First-principles data

Q: What does DFT-PBE give for orthorhombic ReRu2Si2Y (space group Cmmm, no. 65) (uniaxial strain ε = +2% along [100])?
A: The longest Re bond length in the first coordination shell is 2.726 Å and the mean transverse normal strain is -0.437 %.

Task: estimate the PBE+U result for tetragonal EuP2Ru4 (space group P42/mnm, no. 136).
Answer: theoretical k-mesh bandgap (can be wider than the actual bandgap, values under 0.1 eV given as 0) 0.00 eV

Q: What does DFT-r2SCAN give for monoclinic carborundum (space group C2/c, no. 15) (remark: doubtful: the cells may differ in a second way, such as a distortion that only some of them made, so their differences needn't come from the stated change)?
A: The average DOS within approximately ±0.2 eV of the Fermi level is 0.084 states/eV per atom.

Q: What does vdW-DF2 give for Pb2SnTiO6 (space group P4/mmm) (remark: doubtful)?
A: The hole eff. mass (directional harmonic avg.) is 0.503 m_0.

Task: estimate the DFT-r2SCAN result for monoclinic ordered Al0.75In0.25N (space group Cm, no. 8) (uniaxial strain ε = -1.5% along [010]).
Answer: longest In bond length in the first coordination shell 2.119 Å and mean transverse normal strain 0.370 %

Task: estimate the DFT-PBEsol result for trigonal AlCCrTi (space group P-3m1, no. 164) (P3m1 configuration, 17% heteroatomic pairs).
Answer: crystal density 4.756 g cm⁻³, mean distance to the closest neighbouring atom 2.192 Å, unit-cell parameter a 2.926 Å and lattice constant c 26.15 Å

Task: estimate the PET-OMAD-S (machine-learned potential) result for rutile VO2 (space group P42/mnm) (at 5 GPa).
Answer: V/N 9.3 Å^3/atom
In experiments on VO2 (P42/mnm) at ambient pressure, the volume is 9.77 Å³/atom (diffraction).

Q: What does GFN1-xTB (tight binding) give for trigonal titania (space group P3121, no. 152) (uniaxial strain ε = +1% along [0001])?
A: The CBM effective mass is 2.08 m_0.
When unstrained TiO2 (anatase, I41/amd) is measured, the electron mass is 1 m_e (smallest effective mass, slightly oxygen-deficient).

Task: estimate the DFT-PBE result for MnCuCd2 (space group P4/mmm).
Answer: V/N 17.2 Å^3/atom

Task: estimate the PBE+D3(BJ) result for Bi2STe2 (space group R3m).
Answer: heat of formation -0.28 eV per atom

Task: estimate the DFT-r2SCAN result for monoclinic GeNiPdSi (space group Pm, no. 6) (biaxially strained by +4.5% in the (001) plane).
Answer: average DOS within approximately ±0.2 eV of the Fermi level 0.279 states/eV per atom, E_strain 35.65 meV atom⁻¹ and mean in-plane stress (negative in compression) 8.254 GPa

Q: What does DFT-PBE give for orthorhombic S4SnW (space group Imma, no. 74) (biaxially strained by +0.5% in the (001) plane)?
A: The V/N is 24.0 Å^3/atom.